| formula | symmetry | case | theory | remark | longitudinal speed of sound in a polycrystal [km/s] | transverse speed of sound in a polycrystal [km/s] | elastic Debye temperature [K] | experimental value |
|---|---|---|---|---|---|---|---|---|
| CoPtCu2Al4 | P4mm | - | DFT-r2SCAN | doubtful: it relaxed to a cell whose proportions differ from the given one's by over 8% | 5.523 | 2.778 | 394.9 | - |
| Co7Sn | Fm-3m | - | PET-OMat-S (machine-learned potential) | - | 5.282 | 2.822 | 410.3 | - |
| TaPd7 | Fm-3m | - | SevenNet-0 (machine-learned potential) | - | 4.557 | 2.063 | 277.6 | - |
| TiAl7 | Fm-3m | - | EAM (force field) | - | 7.367 | 3.859 | 504.6 | - |
| Ba6ZrO8 | Fm-3m | - | SevenNet-l3i5 (machine-learned potential) | - | 4.821 | 2.723 | 323.5 | - |
| Ta7Co | Im-3m | - | EAM (force field) | - | 3.972 | 1.905 | 246.9 | - |
| SrB6 | Pm-3m | - | DFT-PBEsol | - | 9.306 | 5.670 | 854.2 | Debye temperature = 889 K |
| ordered Ga0.25Al0.75Sb0.25P0.25As0.5 | Imm2 | Imm2-type order, 100% pairs of dissimilar atoms | PET-MAD-S 1.6+D3(BJ) (machine-learned potential) | - | 5.411 | 3.097 | 358.0 | - |
| WMnFeAl | F-43m | - | MACE-MPA-0 (machine-learned potential) | - | 5.638 | 2.876 | 410.9 | - |
| HfIrSb | P-42m | - | DFT-PBEsol | - | 4.318 | 2.237 | 269.9 | - |
| NaHgPbSb | F-43m | - | vdW-DF3-opt2 | - | 2.443 | 1.100 | 121.5 | - |
| VFeCoGe | P4mm | - | DFT-PBEsol | - | 5.873 | 2.524 | 375.4 | - |
| ordered ScAs0.75P0.25 | Pm-3m | - | DFT-PBEsol | - | 6.114 | 3.566 | 438.4 | - |
| CsGaCl3 | Pm-3m | started as Pm-3m | SevenNet-0 (machine-learned potential) | - | 3.544 | 1.950 | 212.0 | - |
| In3Ga2AlP6 | Pm | - | DFT-PBEsol | - | 5.497 | 3.069 | 359.5 | - |
| Ti6RhPd | Pm-3 | on the lattice of V6RhPd | MACE-MPA-0 (machine-learned potential) | - | 6.473 | 2.975 | 418.1 | - |
| ZnNi3S4 | P-43m | - | PET-OMat-S (machine-learned potential) | - | 3.799 | 2.057 | 267.8 | - |
| TiFe2Zn | P4/mmm | lattice parameters set to TiFe2Cd values | DFT-PBEsol | doubtful | 3.834 | 2.161 | 298.0 | - |
| MnNi5Ag6 | Immm | - | DFT-PBEsol | - | 4.703 | 2.269 | 317.0 | - |
| AgSbTe2 | R-3m | - | DFT-PBEsol | - | 3.463 | 1.679 | 187.4 | AgSbTe2 (alloy, Fm-3m): longitudinal speed of sound = 2.758 km/s (97% dense, ultrasonic pulse-echo), transverse speed of sound = 1.629 km/s (97% dense, ultrasonic pulse-echo) |
| nickel | - | - | EAM (force field) | - | 5.730 | 3.092 | 463.4 | longitudinal speed of sound = 5630 m/s (from measured elastic properties), transverse speed of sound = 2929 m/s (293 K, unmagnetized, soft), Debye temperature = 440 K (calorimetric, low-temperature limit) |
| antiperovskite Sc3TlC | - | - | DFT-PBEsol | - | 5.921 | 3.721 | 463.9 | - |
| CoAl2 | Fm-3m | - | MACE-MPA-0 (machine-learned potential) | - | 6.354 | 3.296 | 447.1 | - |
| Ir2Si | Fm-3m | - | MACE-MPA-0 (machine-learned potential) | - | 4.816 | 2.487 | 335.6 | - |